First-principles data

Formula, Symmetry, Case, experimental value, Theory, Remark, Result
orthorhombic Al₇Nb₃Pt₂, #69, -, -, PET-OMat-S (machine-learned potential), -, formation energy per atom -0.37 eV per atom
rhombohedral BaO₆Sc₂Sn, #155, -, -, PBE+U+D3(BJ)-ATM, -, lowest ω_opt(Γ) (< 0 if imaginary) -168.7 cm-1
orthorhombic O₃RuSr, #62, -, volume = 12.08 Å³/atom (diffraction), PBEsol, -, V/N 11.9 Å3/atom
cubic As₄ScSn₃, #221, -, -, LDA, -, formation energy per atom -0.37 eV per atom
trigonal Ga₂Ge₂Se₅, #164, P = 6 GPa, -, r2SCAN+rVV10, -, electronic DOS in a window of about ±0.2 eV centered on the Fermi energy 0.150 states/eV per atom
HfPtS4, P2/m, -, -, LDA, -, V/N 18.9 Å3/atom
tetragonal AuCs₂F₄, #139, "+2.4% biaxial strain parallel to (001), zero out-of-plane strain", -, LDA, -, electronic DOS in a window of about ±0.2 eV centered on the Fermi energy 0.329 states/eV per atom
cadmoselite (CdSe), -, under biaxial strain of -1.6% in the (11-20) plane, -, PBE, -, elastic strain energy 2.991 meV atom⁻¹; average in-plane stress (σxx + σyy)/2 (tensile > 0) -0.990 GPa
GeHf₂O₆Sn, -, "2D sheet, isotropic in-plane strain of +0.5%", -, PBEsol, -, average electron effective mass 1.17 m0
trigonal Si₅Sn, #156, -, -, PBE, -, calculated minimum direct band gap 0.355 eV
chalcopyrite CuGaSe₂, #122, "+2.4% biaxial strain parallel to (001), zero out-of-plane strain", unstrained CuGaSe2 (I-42d): band gap = 1.6 eV, PBE+D3(BJ), -, calculated E_gap 0.00 eV
tetragonal Fe₃Ni₂, #139, -, "Fe0.6Ni0.4 (alloy, Fm-3m): ordered moment = 2.44 μB (polycrystal, for Fe, 298 K, disordered, neutron scattering)", PBEsol, -, highest spin magnetic moment among all atomic sites 2.712 μB
trigonal NbO₆Ta₂, #164, -, -, MACE-MPA-0 (machine-learned potential), doubtful: it relaxed to a cell whose proportions differ from the given one's by over 8%; without LO-TO splitting, highest phonon wavenumber at q = 0 (without LO–TO splitting) 507 cm-1
hexagonal MoS₄W, #187, -, "MoS4W (alloy, P63/mmc): band gap = 1.4 eV (photoluminescence at ambient conditions)", PBE0@PBE, -, calculated E_gap 2.08 eV
hexagonal MoSe₄W, #187, under biaxial strain of +1.2% in the (0001) plane, "Mo0.5W0.5Se2 (monolayer, P63/mmc): optical gap = 1.65 eV (monolayer, 12 K, photoluminescence)", GW (G₀W₀@PBE), doubtful, calculated E_gap 0.81 eV
cubic Cr₄MgNiO₈, #216, under biaxial strain of +1.2% in the (111) plane, -, PBEsol, -, unit cell dimension a 8.317 Å; density 4.839 g cm⁻³; mean nearest-neighbour distance 1.974 Å; shortest O nearest-neighbour distance 1.970 Å; longest O–neighbour distance in the first coordination sphere 1.989 Å; perpendicular strain ε⊥ along the (111) normal -1.432 %
alpha-O₅V₂, -, under biaxial strain of +1% in the (100) plane, -, RPBE, -, harmonic mean of the directional hole effective masses 3.347 m0
NaCl-type AsLa, -, P = 3 GPa, AsLa (Fm-3m) at ambient pressure: volume = 28.72 Å³/atom (diffraction), PBEsol, -, V/N 27.5 Å3/atom
rhombohedral O₆SiSnZn₂, #146, under biaxial strain of +2.4% in the (0001) plane, -, rigid-ion Morse (force field), -, elastic strain energy 14.83 meV atom⁻¹; average in-plane stress (σxx + σyy)/2 (tensile > 0) 9.323 GPa
WP, P-6m2, -, "WP (MnP-type, Pnma): density = 12.3 g/cm³", PBEsol, -, density 12.49 g cm⁻³; mean nearest-neighbour distance 2.448 Å; unit cell dimension a 3.212 Å; length of lattice vector c 3.195 Å; W-site bond length averaged over the 6 nearest neighbours 2.448 Å
orthorhombic Li₂NO₂P, #36, -, -, r2SCAN, -, calculated minimum direct band gap 6.571 eV
HfTiSi2O8, Immm, -, -, PBEsol, -, V/N 9.6 Å3/atom
BiSb5Se6, P3m1, on the lattice of BiSb5Te6, -, PBE+D3(BJ), -, mean nearest-neighbour distance 2.915 Å; average Se-site bond length (first coordination sphere) 3.056 Å
TiTaNbSi6, P2, -, -, LDA, -, formation energy per atom -0.64 eV per atom